{"formula": "YSc2In2N5", "sg": "P1", "xc": "DFT (PBEsol)", "mass per unit volume [g/cm^3]": 6.429, "avg. NN distance r_NN [Å]": 2.251, "unit cell dimension a [Å]": 5.602, "b-axis lattice constant [Å]": 6.588, "c [Å]": 7.341}
{"formula": "CsNaI2", "sg": "P-3m1", "xc": "DFT (PBEsol)", "direction-averaged hole mass m_h (harmonic mean) [m₀]": 0.852}
{"formula": "Pd1 Pt1 Te4", "sg": "P2₁/c", "case": "+2.4% uniaxial strain parallel to [001]", "xc": "DFT (PBEsol)", "volume per atom [Å³/atom]": 23.9}
{"formula": "Sn1 Te4 Ti1", "case": "two-dimensional (2D) nanosheet", "xc": "HSE06 hybrid DFT", "remark": "doubtful: this k-mesh is coarse for a metal", "work function Φ [eV]": 5.26}
{"formula": "Bi1 Li2 Nb1 O6", "sg": "R3", "case": "R3-type order, 23% pairs of dissimilar atoms", "xc": "DFT (PBEsol)", "formation energy from the elements [eV per atom]": -1.84}
{"formula": "3R-MoSe₂", "case": "(0001) plane strained biaxially by -1.5%", "xc": "rev-vdW-DF2", "volume per atom [Å³/atom]": 20.6}
{"formula": "L12 PdCu3", "sg": "Pm-3m", "xc": "PBE+D2", "DOS within ~0.2 eV of E_F [states/eV per atom]": 0.378, "average band velocity magnitude at E_F [10⁵ m/s]": 6.976}
{"formula": "Ta5MoC3N3", "sg": "P3m1", "case": "-2% uniaxial strain along [11-20]", "xc": "revPBE", "DOS within ~0.4 eV of E_F [states/eV per atom]": 0.337}
{"formula": "Au1 Cl3 Cs1 Cu1", "sg": "Ama2", "case": "+1.6% uniaxial strain parallel to [100]", "xc": "HSE06+D3(BJ)-ATM", "computed smallest direct gap [eV]": 2.431}
{"formula": "As2 Cd1 K4", "sg": "R3̄m", "xc": "HSE06@PBE", "computed energy band gap [eV]": 1.24}
{"formula": "CuAu-ordered GaAs₀.₅P₀.₅", "xc": "SevenNet-l3i5 (machine-learned potential)", "volume per atom [Å³/atom]": 22.1}
{"formula": "Pb1 Sn1 Te2", "sg": "R3̄m", "xc": "HSE06 hybrid DFT", "computed smallest direct gap [eV]": 0.765}
{"formula": "Al1 Co1 Cu1", "sg": "I4mm", "xc": "MS2", "average band velocity magnitude at E_F [10⁵ m/s]": 4.487}
{"formula": "InN", "sg": "P-6m2", "xc": "GFN1-xTB (tight binding)", "remark": "doubtful: it relaxed to a cell whose proportions differ from the given one's by over 8%", "volume per atom [Å³/atom]": 16.8, "expt.": "InN (P63mc): volume = 15.39 Å³/atom (diffraction)"}
{"formula": "Br1 Cu1", "case": "two-dimensional (2D) nanosheet", "xc": "DFT (PBE)", "lowest optical phonon frequency at Γ (imaginary shown as negative) [cm⁻¹]": 51.97}
{"formula": "MnCoPd", "sg": "P3m1", "xc": "MACE-MPA-0 (machine-learned potential)", "remark": "without LO-TO splitting", "ω_max(Γ) [cm⁻¹]": 220}